DFT results

We ran DFT-r2SCAN on MgVPt6 (space group P4/mmm) and found that its atomic volume is 14.9 A^3/atom.

We ran DFT-r2SCAN on Cr2MnNi9 (space group P4/mmm) and found that its atomic volume is 11.1 A^3/atom.

We ran DFT-r2SCAN on Sc2TeSe (space group P63/mmc) and found that its atomic volume is 22.6 A^3/atom.

We ran DFT-r2SCAN on Tl3HSe2O8 (space group C2/m) and found that its atomic volume is 16.8 A^3/atom.

When WMoTeSe2S (space group P3m1) is calculated with r2SCAN+rVV10, the atomic volume is 21.1 A^3/atom.

When Rh2PtSn2 (space group Cmc21) is calculated with DFT-r2SCAN, the atomic volume is 17.0 A^3/atom.

When Zr2Cu2Si2AsP (space group P4mm) is calculated with DFT-r2SCAN, the atomic volume is 15.7 A^3/atom.

We ran DFT-r2SCAN on BaAgAlSn2 (space group I-4m2) and found that its atomic volume is 27.1 A^3/atom.

We ran DFT-r2SCAN on Sr4YbF10 (space group I4/mmm) and found that its atomic volume is 15.8 A^3/atom.

Experimentally, C20H16N4O4 (P-1) has a volume of 9.26 Å³/atom (100 K, diffraction). We ran r2SCAN+rVV10 on C20H16N4O4 (space group P-1) and found that its atomic volume is 8.9 A^3/atom.

We ran DFT-r2SCAN on Rb2BiPaO6 (space group Fm-3m) and found that its atomic volume is 15.8 A^3/atom.

When Nb3NiAl3Si2 (space group P-62m) is calculated with DFT-r2SCAN, the atomic volume is 14.6 A^3/atom.

When Ag4Cl3F (space group Pmmn) is calculated with DFT-r2SCAN, the atomic volume is 21.1 A^3/atom.

When Pr2Fe17N3 (space group R-3m) is calculated with DFT-r2SCAN, the atomic volume is 12.9 A^3/atom.

We ran DFT-r2SCAN on Sc2Ti4Al3C3 (space group C2/c) and found that its atomic volume is 14.7 A^3/atom.

When C14H13NO6Zn (space group P-1) is calculated with r2SCAN+rVV10, the atomic volume is 9.3 A^3/atom.

In experiments on Sm4Pd10In21 (C2/m), the volume is 20.70 Å³/atom (diffraction). We ran DFT-r2SCAN on Sm4Pd10In21 (space group C2/m) and found that its atomic volume is 21.2 A^3/atom.

We ran DFT-r2SCAN on Sr4TlSn3 (space group Pmm2) and found that its atomic volume is 35.2 A^3/atom.

When Sr2Ag4InGe3 (space group P-4m2) is calculated with DFT-r2SCAN, the atomic volume is 22.5 A^3/atom.

We ran DFT-r2SCAN on Ba3BiSn2O9 (space group P-3m1) and found that its atomic volume is 15.0 A^3/atom.

We ran r2SCAN+U on HgCoNpO6 (space group C2/c) and found that its atomic volume is 13.6 A^3/atom.

When RbMgInF6 (space group Imma) is calculated with DFT-r2SCAN, the atomic volume is 16.6 A^3/atom.

When LiCe2TiO6 (space group P21/c) is calculated with r2SCAN+U, the atomic volume is 11.8 A^3/atom.

When FrK2Ag3Bi2 (space group R-3m) is calculated with r2SCAN+rVV10, the atomic volume is 33.3 A^3/atom.

We ran r2SCAN+rVV10 on Ta3WSe8 (space group Cm) and found that its atomic volume is 21.8 A^3/atom.

We ran r2SCAN+U+rVV10 on Rb2NiCl7 (space group C2/c) and found that its atomic volume is 27.6 A^3/atom.

We ran DFT-r2SCAN on RhPtZn6 (space group Fmmm) and found that its atomic volume is 13.9 A^3/atom.

When Nb5SiB2 (space group I4/mcm) is calculated with DFT-r2SCAN, the atomic volume is 14.2 A^3/atom.

When RbBiBr4 (space group C2/c) is calculated with r2SCAN+rVV10, the atomic volume is 39.4 A^3/atom.

We ran DFT-r2SCAN on CaYAl (space group P63/mmc) and found that its atomic volume is 27.5 A^3/atom.

We ran DFT-r2SCAN on TaPt6Sn (space group P4/mmm) and found that its atomic volume is 16.0 A^3/atom.

When C7H2F5NO (space group P21/c) is calculated with r2SCAN+rVV10, the atomic volume is 10.9 A^3/atom.